| Formula | Space group | System | Functional | Remark | Cell volume per atom [Å³ per atom] | expt. |
|---|---|---|---|---|---|---|
| trigonal CsNaCrCl6 | P312 | - | r2SCAN+rVV10 | - | 31.6 | - |
| orthorhombic K2PtTe2 | Cmc21 | - | r²SCAN | - | 33.6 | - |
| monoclinic MgHg3RhNi | C2/m | at 8 GPa | r2SCAN+rVV10 | - | 18.3 | - |
| Ag2SnPbBr6 | Cm | - | r2SCAN+rVV10 | - | 35.1 | - |
| tetragonal BaScSb | P4/nmm | - | PET-OMat-S (machine-learned potential) | - | 33.7 | - |
| trigonal LiRhS2 | P-3m1 | - | PET-MAD-S 1.6 (machine-learned potential) | - | 15.7 | - |
| tetragonal Li2TlBiO4 | I-42m | - | GAM | doubtful: it relaxed to a cell whose proportions differ from the given one's by over 8% | 14.9 | - |
| monoclinic ordered Al0.25In0.75P0.75Sb0.25 | Pm | uniaxial strain ∥ [100]: -1.2% | PET-MAD-S 1.6 (machine-learned potential) | - | 26.2 | - |
| orthorhombic TiCoMo | Imma | - | MS-B86bl | - | 14.4 | - |
| tetragonal V6TaMo | P4/mmm | - | LAK | - | 14.9 | - |
| tetragonal Cu2HgSnTe4 | I-42m | - | r²SCAN | - | 30.3 | - |
| monoclinic Cd2SrWO6 | C2/m | - | PBEsol | - | 13.7 | - |
| rhombohedral ordered Sn0.25Ge0.75S0.5Se0.5 | R3m | -0.5% (0001) biaxial strain | PET-OMat-S (machine-learned potential) | - | 23.6 | - |
| indium monoantimonide-I | - | at 3 GPa | PBEsol | - | 32.6 | InSb (F-43m) at ambient pressure: volume 33.98 Å³/atom (diffraction) |
| tetragonal ScCoFeGe2 | I-4m2 | -1.5% (001) biaxial strain | HSE06 | - | 14.3 | - |
| GeSc2STe3 | R3m | - | r2SCAN+rVV10 | - | 26.2 | - |
| orthorhombic Tl2Au4SbBi | Fmmm | - | PBEsol | - | 23.9 | - |
| orthorhombic Sc2AlN3 | Cmcm | - | HSE06 | - | 10.4 | - |
| Mg2NbCu3 | P4/mmm | - | BEEF-vdW | - | 15.6 | - |
| rhombohedral CaGeTe2 | R-3m | at 2 GPa | LDA | - | 26.9 | - |
| trigonal TiV2S4Se2 | P-3m1 | - | LDA | doubtful | 17.1 | - |
| rhombohedral Ca2AuO2Br | R-3m | -4.5% (0001) biaxial strain | vdW-DF3-opt2 | - | 18.5 | - |
| Sc2H2IBr3 | P3m1 | - | rVV10 | - | 20.7 | - |
| monoclinic TaGeSi | C2/c | - | PET-OMat-S (machine-learned potential) | - | 15.6 | - |
| monoclinic NiPt | C2/m | - | r²SCAN | - | 13.4 | - |
| tetragonal SrMgAgSn2 | I-4m2 | uniaxial strain ∥ [001]: -3% | HSE03 | - | 26.4 | - |
| tetragonal MgIn2SnAs4 | I-42m | at 0.5 GPa | PBEsol | - | 27.6 | - |
| MgZnSi2Sb4 | I-4 | - | r²SCAN | - | 28.9 | - |
| hexagonal Li2Ca2SbBi | P-6m2 | - | r2SCAN+D4 | - | 25.2 | - |
| hexagonal TaRuCo | P63/mmc | uniaxial strain ∥ [0001]: +3% | MACE-MPA-0 (machine-learned potential) | - | 14.3 | - |
| orthorhombic Rb4Li2BiSb | Amm2 | - | PET-OMat-S (machine-learned potential) | - | 41.5 | - |
| rhombohedral Hf2WAl3 | R-3m | uniaxial strain ∥ [0001]: +3% | AM05 | - | 17.4 | - |